With r²SCAN, we obtain for CuPd [R-3m] (keeping the PdAg lattice) a phonon-limited basal-plane resistivity at 300 K of 6.873 μΩ-cm, a phonon-limited electrical resistivity ρ_c at 300 K of 6.208 μΩ-cm, an EPC constant λ of 0.223 and an electronic mean free path ℓ at 300 K of 15.91 nm. When unstrained CuPd (Pm-3m) is measured, the resistivity is 5.48 μΩ cm (polycrystal, 295 K, resistometry).
With PET-OMAD-S (machine-learned potential), we obtain for VLiTe2 [P63/mmc] (biaxially strained by +1% in the (0001) plane) (remark: without LO-TO splitting) a highest optical phonon frequency at Γ of 306 cm-1.
With LDA, we obtain for PbGe2F6 [C2/m] an E_form of -2.37 eV atom⁻¹.
With PBEsol, we obtain for Sn4NiPd2 [R-3m] a c33 of 177.1 GPa, a c44 of 51.98 GPa, a Poisson's ratio (Voigt–Reuss–Hill average) of 0.345, a polycrystalline longitudinal sound velocity of 4.215 km s⁻¹, a polycrystalline transverse sound velocity of 2.049 km s⁻¹ and a Debye characteristic temperature from elastic data of 253.0 K.
With HSEsol+SOC, we obtain for ZrSc2Ba3O9 [P-3m1] (biaxially strained by +3% in the (11-20) plane) a calculated band gap of 0.00 eV.
Calculations on Al2Ti6C [Fm-3m] with MS-PBEl yield a net spin moment of 0.24 μB per atom.
Calculations on Heusler Co2MnSi (biaxially strained by +1.5% in the (110) plane) with PBEsol+DMFT yield a maximum PM-phase persistent d-shell moment of 3.332 Bohr magnetons and a largest instantaneous d-shell moment m_inst of 3.526 Bohr magnetons.
Calculations on YScNi4Ga2 [P-6m2] with HSE06 yield a volume per atom of 15.3 Å^3/atom.
With r²SCAN, we obtain for Mo7Nb [Cmmm] a density of states within about 0.2 eV of the Fermi energy of 0.545 states/eV per atom.
Calculations on Ga2HgSe2 [R-3m] with PET-OMAD-S (machine-learned potential) (remark: doubtful: it relaxed to a cell whose proportions differ from the given one's by over 8%) yield an E_form of -0.39 eV atom⁻¹.
Calculations on Ga3Ni2Co [P4/mmm] (at 4 GPa) with HSE06 yield a volume per atom of 11.6 Å^3/atom.
With PBEsol on HSE06 bands + SOC, we obtain for BeCN2 [I-4m2] (biaxially strained by +3% in the (001) plane) an electron mobility averaged over all directions at 300 K of 103.8 cm² V⁻¹ s⁻¹, an electron mobility μ_n (avg. in strained plane, T = 300 K) of 44.41 cm² V⁻¹ s⁻¹, an electron mobility perpendicular to the strained plane at 300 K of 222.5 cm² V⁻¹ s⁻¹, a Tr(μ_h)/3 at T = 300 K of 99.71 cm² V⁻¹ s⁻¹, an average hole mobility in the strained plane at 300 K of 50.93 cm² V⁻¹ s⁻¹ and a μ_h,⊥ (⊥ to strained plane, T = 300 K) of 197.3 cm² V⁻¹ s⁻¹.
Calculations on SnBeSb2 [I-42d] with r²SCAN yield an E_form of -0.04 eV atom⁻¹.
With r²SCAN, we obtain for potassium tantalate (KTaO3) [Pm-3m] (optimized from Pm-3m input geometry) (remark: doubtful) a lowest Γ-point phonon frequency excluding acoustic modes (imaginary reported as negative) of 49.20 cm-1.
Calculations on InGa2P3 [I-4m2] (+2.4% biaxial strain in the (001) plane) with PBEsol yield a calculated band gap of 0.96 eV.
With r²SCAN, we obtain for GeSn [Pmma] (remark: without LO-TO splitting) a highest optical phonon frequency at Γ of 240 cm-1.
Calculations on Pt3Ir [I4/mmm] with SOGGA yield a density of states within about 0.2 eV of the Fermi energy of 1.527 states/eV per atom, an average v_F of 3.633 10⁵ m/s, a Drude plasma energy ħω_p averaged over directions of 7.001 eV, a basal-plane Drude plasma energy ħω_p of 7.459 eV, a Drude plasma energy ħω_p along the c axis of 5.981 eV and a ρ × λ (directional average) of 4.495 10⁻¹⁶ Ω m².
With r²SCAN, we obtain for Sr2BN2I [R-3m] (remark: without LO-TO splitting) a highest optical phonon frequency at Γ of 1739 cm-1.
Calculations on MgScNi [I4mm] with PBEsol yield an E_form of -0.25 eV atom⁻¹.
Calculations on Sn2InCuBa [Imm2] (keeping the BaPtInSn2 lattice) with r²SCAN yield a density of states within about 0.2 eV of the Fermi energy of 0.284 states/eV per atom, a Drude plasma energy ħω_p averaged over directions of 3.943 eV and a ρ × λ (directional average) of 24.78 10⁻¹⁶ Ω m².
With HSE06, we obtain for ZnSc2GeO6 [R3] ([11-20], [1-100] shear strain component = +5.4%) a calculated lowest direct band-gap energy E_dir of 5.240 eV.
With PBEsol, we obtain for AlGaPSb [P-4m2] a hole effective mass (harmonic mean over directions) of 0.149 m0, a Hill shear modulus of 37.21 GPa, a VRH Young's modulus of 93.97 GPa, a c11 of 123.8 GPa and a c12 of 25.97 GPa.
With optB88-vdW, we obtain for Cd3MgS3Se [P3m1] a lowest Γ-point phonon frequency excluding acoustic modes (imaginary reported as negative) of 35.03 cm-1.
With r2SCAN+D3(BJ), we obtain for In3Ga5Se5S3 [P3m1] (+1.5% biaxial strain in the (0001) plane, other dimensions held) a lowest Γ-point phonon frequency excluding acoustic modes (imaginary reported as negative) of 12.01 cm-1.
Calculations on Cu2AgSbTe4 [I-42m] (biaxially strained by +0.75% in the (110) plane) with r²SCAN yield a lowest Γ-point phonon frequency excluding acoustic modes (imaginary reported as negative) of 39.03 cm-1.
Calculations on Nb3AgO8 [C2/c] with PBEsol yield a static relative permittivity of 32.5.
Calculations on HgZn3TeS3 [Cm] with r2SCAN+D3(BJ) yield a hole effective mass (harmonic mean over directions) of 0.316 m0 and a mixing energy relative to HgZn3S4 and HgZn3Te4 in the Cm structure of 29.84 meV per atom.
Calculations on copper (Cu) [Fm-3m] with HISS yield a calculated band gap of 0.00 eV. Experiment gives it a band gap of 0 eV (a metal, no gap).
With BEEF-vdW, we obtain for hexagonal-diamond Ge [P63/mmc] a lowest Γ-point phonon frequency excluding acoustic modes (imaginary reported as negative) of 63.56 cm-1.
With HSE06, we obtain for IrCdAgH6 [F-43m] an E_form of -0.05 eV atom⁻¹.
Calculations on InFeMn2 [F-43m] with MS-B86bl (remark: not the ground state) yield a density of states within about 0.2 eV of the Fermi energy of 1.153 states/eV per atom, an average v_F of 2.641 10⁵ m/s, an electron spin polarization in an energy window around E_F of -68.52 % and a highest spin moment of any atom of 3.717 Bohr magnetons.
Calculations on trimanganese silicide (Mn3Si) [P63/mmc] with vdW-DF2 (remark: not the ground state) yield a net spin moment of 1.11 μB per atom.